crystal & symmetry & expt. & functional & result \\
\hline
C15 LuFe$_{2}$ & Fd$\bar{3}$m, #227 & ordered moment 1.69 μB (polycrystal, for Fe, 4.2 K, 57Fe spin-echo NMR) & vdW-DF3-opt2 & spin moment at the Lu site 0.22 μB; spin moment at the Fe site 1.68 μB \\
LuCo$_{3}$ & R$\bar{3}$m, #166 & - & PBE+D3 & spin moment at the Lu site 0.15 μB; spin moment at the Co site 1.50 μB \\